{"compound": "orthorhombic ordered Mg₀.₅Zn₀.₅O", "space_group": "Cmmm", "method": "rigid-ion Morse (force field)", "volume per atom [Å³/atom]": 12}
{"compound": "rhombohedral Pt₃Se₅S", "space_group": "R3", "system": "2D sheet, thickness of 3 layers", "method": "LDA", "remark": "doubtful", "electron work function [eV]": 5.2}
{"compound": "In₃Y", "system": "(111) thin film, thickness ~10 Å, Tl replacing the outermost In atoms", "method": "WC", "electron work function [eV]": 3.7}
{"compound": "Sr5CaNb2O8", "space_group": "I4/mmm", "method": "PBEsol", "average DOS within approximately ±0.4 eV of the Fermi level [states/eV per atom]": 0.458}
{"compound": "Sn₂ZnNi", "system": "(101̄0) thin film, thickness t ≈ 7 Å", "method": "MS2", "electron work function [eV]": 4.3}
{"compound": "monoclinic indium(II) selenide", "system": "2D sheet, thickness of 2 layers", "method": "PBE+D3(BJ)", "energy of cleavage [J m⁻²]": 0.5}
{"compound": "monoclinic ordered ZnS₀.₆Se₀.₄", "space_group": "Cm", "method": "AM05", "calculated max. energy gap near E_F [eV]": 1.832, "calculated occupied-unoccupied gap [eV]": 1.832}
{"compound": "2H-plumbous iodide", "experimental value": "a = 4.54 Å, density = 6.2 g/cm³ (hexagonal, layered)", "method": "r²SCAN+D3(BJ)", "lattice parameter a [Å]": 4.582, "lattice constant c [Å]": 7.085, "D_calc [g cm⁻³]": 5.943, "⟨d_NN⟩ [Å]": 3.242, "average interlayer distance d [Å]": 7.085}
{"compound": "wurtzite aluminum monophosphide (101̄0) surface", "system": "film 16.7 angstroms in thickness", "experimental value": "bulk AlP (zincblende, F-43m): band gap = 2.45 eV (298 K, indirect)", "method": "PBEsol", "calculated band-gap energy [eV]": 1.7}
{"compound": "face-centered cubic gold", "experimental value": "a = 4.078 Å (fcc, 298 K), density = 19.32 g/cm³ (fcc, 273 K)", "method": "PBE", "lattice parameter a [Å]": 4.156, "D_calc [g cm⁻³]": 18.23, "⟨d_NN⟩ [Å]": 2.938, "smallest interatomic separation [Å]": 2.938}
{"compound": "hafnium(IV) telluride", "system": "bismuth dopant on a tellurium site in a sheet, on 1 of 24 sublattice sites", "method": "PBE", "remark": "doubtful", "ΔE_sub [eV]": 1.7}
{"compound": "pyrite iridium(IV) oxide (110) surface", "system": "film 6.9 angstroms in thickness", "method": "PBE", "remark": "doubtful: it includes the strain energy of another functional's geometry", "surface energy σ [J m⁻²]": 2.0}
{"compound": "monoclinic ordered In₀.₇₅Ga₀.₂₅P", "space_group": "Cm", "experimental value": "In0.75Ga0.25P (P63mc): band gap = 1.6 eV (nanostructure, 10 K, photoluminescence assigned to band-to-band emission)", "method": "r²SCAN", "calculated band-gap energy [eV]": 1.0}
{"compound": "hexagonal caesium nickel chloride", "space_group": "P6₃/mmc", "method": "PBEsol", "remark": "doubtful", "electron effective mass m* [m₀]": 3.57}
{"compound": "trigonal AlGaNAs (112̄0) surface", "space_group": "P3m1", "system": "film 5.3 angstroms in thickness", "method": "PBEsol+D3", "calculated band-gap energy [eV]": 0.5}
{"compound": "tetragonal ordered ZnSe₀.₅Te₀.₂₅S₀.₂₅", "space_group": "I4̄2m", "method": "r²SCAN", "electron effective mass m* [m₀]": 0.14}